With PBEsol, we obtain for monoclinic ScNbNi2 in Pm (+2.4% strain applied along the [100] axis) a near-Fermi-level density of states (DOS, window half-width ≈ 0.2 eV) of 0.810 states/eV per atom, a ⟨vF⟩ of 1.966 10⁵ m/s, a strain-induced change in total energy of 1.998 meV atom⁻¹ and a uniaxial stress (tension positive) of 1.518 GPa.

Calculations on trigonal Ti3V3Al2C4 in P3m1 with PET-OMAD-S (machine-learned potential) yield a frequency of the lowest Γ-point optical mode (negative values denote imaginary frequencies) of 79.45 cm^-1.

Calculations on Pb3WS6 in Fm-3m (on the lattice of Ba3WS6) with HSE06 yield a calculated minimum direct band gap of 0.327 eV.

As measured, CuO2 (Fmmm) has a volume of 18.93 Å³/atom (diffraction). Calculations on cubic copper peroxide in Fd-3m with vdW-DF2 (remark: doubtful) yield a mean atomic volume of 12.5 Å^3/atom.

With MACE-MPA-0 (machine-learned potential), we obtain for hexagonal MgZn2Te3 in P63mc (lattice parameters set to CdZn2Te3 values) (remark: without LO-TO splitting) an ω_max(Γ) of 253 cm^-1.

When In2CdS4 (Fd-3m) is measured, the band gap is 2.28 eV (300 K, indirect, absorption). Calculations on spinel In2CdS4 with PBE yield a calculated E_gap of 1.53 eV.

Calculations on rhombohedral Bi2RuAlO6 in R-3 with PBE+U yield a magnetic moment per atom of 0.09 Bohr magnetons per atom.

Calculations on rhombohedral GaAlNP in R3m with LDA yield a frequency of the lowest Γ-point optical mode (negative values denote imaginary frequencies) of 119.6 cm^-1.

With revPBE, we obtain for rhombohedral PtCoO2 in R-3m (-2.25% isotropic strain within the (0001) plane) a ⟨vF⟩ of 5.591 10⁵ m/s.

With GFN1-xTB (tight binding), we obtain for rhombohedral NbSi6C7 in R3m a mean atomic volume of 11.6 Å^3/atom.

Calculations on hexagonal Zr3Si3P8 in P-6 (at 15 GPa) with r2SCAN yield a near-Fermi-level density of states (DOS, window half-width ≈ 0.4 eV) of 0.294 states/eV per atom.

Calculations on GeC7 in P-43m with HSEsol yield a calculated E_gap of 3.35 eV.